Simulation summary

Task: estimate the DFT (PBEsol) result for trigonal In3NAsSb (P3m1) (+1.6% biaxial (0001) strain at constant perpendicular cell length).
Answer: mean distance to the nearest neighbour 2.463 Å, shortest distance from Sb to its first shell of neighbours 2.744 Å and longest distance from Sb to its first shell of neighbours 2.919 Å

Task: estimate the DFT (PBE) result for trigonal ZnSiN2 (P3m1) (under biaxial strain of +1% in the (11-20) plane).
Answer: lowest optical phonon at the zone centre (negative if imaginary) 163.7 cm⁻¹

Task: estimate the PET-OMAD-S (machine-learned potential) result for Al3AsSb2 (P3m1).
Answer: shear modulus (Hill average) 29.30 GPa, Young's modulus (Hill average) 74.49 GPa, elastic constant C11 97.92 GPa, elastic constant C12 34.21 GPa, elastic constant C13 29.08 GPa and elastic constant C33 107.6 GPa

Task: estimate the DFT (PBE) result for rhombohedral ordered Mg0.5Zn0.5O (R3m) (under biaxial strain of +1% in the (0001) plane).
Answer: volume 12 Å³/atom

Task: estimate the HSE06 hybrid DFT result for tetragonal NbLaO4 (+1.5% biaxial (001) strain at constant perpendicular cell length) (remark: doubtful: the step to a band edge, which was taken from another method's bands, may not hold here).
Answer: computed band gap 5.7 eV
Experimentally, NbLaO4 (C2/c) has an optical gap of 4.35 eV (from a fit that allows for excitons, at an unstated temperature, by diffuse reflectance, on a powder).

Q: What does HSE06+D3(BJ) give for γ-CuI (F-43m)?
A: The computed band gap is 2.6 eV.
Experiment gives CuI (F-43m) a band gap of 3.1 eV (approximate value).

Task: estimate the DFT-LDA result for rhombohedral YLiPCl (R3m).
Answer: hole mass (harmonic mean over directions) 1.587 m_e

Q: What does PBE+D3(BJ) give for hexagonal WS2 (P63/mmc) (+2% biaxial (0001) strain at constant perpendicular cell length)?
A: The energy relative to the unstrained cell is 12.45 meV/atom and the mean in-plane stress, positive in tension is 5.660 GPa.